First-principles data

With DFT-PBE, we obtain for CdZnS2 (space group P3m1) a calculated minimum direct energy gap of 1.441 eV.

Calculations on LuTaO4 (space group P-4m2) (at 4 GPa) with GW (G₀W₀@PBE) (remark: doubtful: the step to a band edge, which was taken from another method's bands, may not hold here) yield a calculated minimum direct energy gap of 2.454 eV.

With DFT-PBEsol, we obtain for trigonal ordered Mg0.5Zn0.5O (space group P3m1, #156) ((0001) biaxial strain, ε = -2%) a calculated minimum direct energy gap of 1.651 eV. As measured, Mg0.5Zn0.5O (alloy, P63mc) has a band gap of 4.5 eV (film).

With GW (G₀W₀@PBE), we obtain for HfGe2TiO8 (space group C2/m) a calculated minimum direct energy gap of 3.127 eV.

Calculations on tetragonal BiSi2NbO8 (space group I-4m2, #119) (ε = +2.25% along [001], all other strain components zero) with DFT-PBE yield a calculated minimum direct energy gap of 1.015 eV.

Calculations on monoclinic ordered Ba0.5Sr0.5Nb2O6 (space group P2/m, #10) with RPBE yield a calculated minimum direct energy gap of 3.751 eV. Experimentally, Ba0.5Sr0.5Nb2O6 (alloy, P4bm) has a smallest direct gap of 4.4 eV (photoelectrolysis quantum efficiency).

Calculations on orthorhombic ordered Si0.5Ge0.5C7 (space group Imm2, #44) with rSCAN yield a calculated minimum direct energy gap of 1.771 eV.

Calculations on orthorhombic ZrO2 (space group Pca21, #29) ((001) biaxial strain, ε = -1%) with PBE0@PBE yield a calculated minimum direct energy gap of 6.718 eV. In the lab, unstrained ZrO2 (monoclinic, P21/c) shows a smallest direct gap of 5.3 eV (electron energy loss spectroscopy).

Calculations on trigonal SnSi5C6 (space group P3m1, #156) with HSE06@PBE yield a calculated minimum direct energy gap of 3.436 eV.

With PBEsol+D3(BJ), we obtain for Al2Se3 (space group P-3m1) a calculated minimum direct energy gap of 1.104 eV. Experimentally, Al2Se3 (defect wurtzite, P63mc) has a band gap of 3.1 eV (300 K).

Calculations on tetragonal CdTeMoO6 (space group P-421m, #113) with HSE06@PBE yield a calculated minimum direct energy gap of 4.646 eV. As measured, CdTeMoO6 (P-421m) has a band gap of 3.59 eV (tetragonal).

With HSE06@PBE, we obtain for tetragonal SrBr2 (space group P42/mnm, #136) a calculated minimum direct energy gap of 5.557 eV.